First-principles data

tetragonal MnNi3 (I4/mmm) was studied in r²SCAN, where its cell length a equals 3.565 Å, its c-axis lattice parameter equals 14.13 Å, its volumetric mass density equals 8.543 g/cm³ and its average nearest-neighbor distance ⟨dNN⟩ equals 2.505 Å.
Within GLLB-SC, a 2D sheet of ScGeBiTe4 (biaxial strain ε∥ = +1.5%) is found to have a directionally averaged hole effective mass (harmonic mean) of 0.602 m_0.
Within r2SCAN+D4, ZnAs2Te (R3m) (+1% biaxial strain in the (0001) plane) is found to have a directionally averaged hole effective mass (harmonic mean) of 0.280 m_0, a strain energy Es of 1.679 meV atom⁻¹ and a mean in-plane normal stress in the tension-positive convention of 1.114 GPa.
Within PBEsol+D3, Mg5Hg2Se7 (R3m) (remark: doubtful: it includes the strain energy of another functional's geometry) is found to have a formation energy of -0.93 eV atom⁻¹.
Pt3Au (Cmmm) was studied in GGA-PBEsol, where its theoretical band gap equals 0.00 eV.
rhombohedral Ag2TeBr6 (R-3) (R3 ordered phase, 67% dissimilar pairs) was studied in HLE16, where its theoretical band gap equals 2.49 eV.
tetragonal ZrPd5Zn (P4/mmm) was studied in SG4, where its formation energy equals -0.55 eV atom⁻¹.
Within HSE12, rhombohedral CuMn2NbO6 (R3) is found to have a softest optical mode frequency at q = 0 (negative if unstable) of 82.13 cm-1.
Within HISS, tetragonal CaAgZnSi2 (I-4m2) (remark: without LO-TO splitting) is found to have a top zone-centre optical mode of 474 cm-1.
Within r²SCAN, monoclinic CdScAlS2Te2 (C2) is found to have an average volume per atom of 30.1 Å³/atom.
KNbS3 (Amm2) (-1.2% uniaxial strain along [001]) was studied in DFT-LDA, where its theoretical band gap equals 0.00 eV.
Within r2SCAN+D3(BJ), triclinic C24H22N2O4 (P-1) (at 1.5 GPa) is found to have an average volume per atom of 8.1 Å³/atom. Experimentally, C24H22N2O4 (P-1) at ambient pressure has a volume of 9.49 Å³/atom (293 K, diffraction).
Within rev-vdW-DF2, monoclinic WOCl2 (tungsten oxydichloride) (C2/m) (at 3 GPa) is found to have a DOS near EF (about ±0.2 eV) of 0.248 states/eV per atom.
Within r²SCAN, rhombohedral CsFeF6 (R-3m) is found to have a formation energy of -2.36 eV atom⁻¹.
Within SevenNet-0 (machine-learned potential), PrAg3Sb2 (P-3m1) is found to have a single-crystal elastic constant C11 of 100.2 GPa, a single-crystal elastic constant C12 of 58.50 GPa, a single-crystal elastic constant C13 of 50.33 GPa, a single-crystal elastic constant C33 of 79.88 GPa and a single-crystal elastic constant C44 of 9.62 GPa.
rhombohedral Ag5NiSn2 (R3m) was studied in HSE, where its average volume per atom equals 17.9 Å³/atom.
tetragonal Ag2CuSiTe4 (I-42m) was studied in GGA-PBEsol, where its DOS near EF (about ±0.2 eV) equals 0.465 states/eV per atom.
monoclinic Mn2Fe2Ge2N (C2/m) was studied in r²SCAN, where its DOS near EF (about ±0.2 eV) equals 0.548 states/eV per atom, its spin polarization around the Fermi energy equals -20.26 % and its largest atomic spin magnetic moment equals 2.250 μB.
KInBiH (P3m1) was studied in DFT-LDA, where its GH equals 14.56 GPa, its E_VRH equals 36.15 GPa, its single-crystal elastic constant C11 equals 64.81 GPa, its single-crystal elastic constant C12 equals 22.43 GPa and its single-crystal elastic constant C13 equals 13.23 GPa.
Within r2SCAN+D3(BJ)-ATM, cubic Rb3VTe4 (I-43m) is found to have a directionally averaged hole effective mass (harmonic mean) of 0.782 m_0.
Within AM05, hexagonal tungsten trioxide (P6/mmm) (shear strain of +1.12% between the [1-100] and [0001] directions) is found to have a theoretical minimum direct band gap of 1.247 eV. Measurements on unstrained WO3 (P21/c) find a smallest direct gap of 3.5 eV (direct optical gap, photoelectrochemical).
Within GGA-PBEsol, Gd4PtHg2Ga (Pmmm) is found to have a magnetization M of 3.56 μ_B/atom.
GaAlBP3 (Cm) was studied in HSE (remark: doubtful), where its effective mass of electrons equals 0.34 m_0.
Within GGA-PBEsol, Ta5VIrSb (Pmm2) is found to have a bulk elastic modulus of 222 GPa.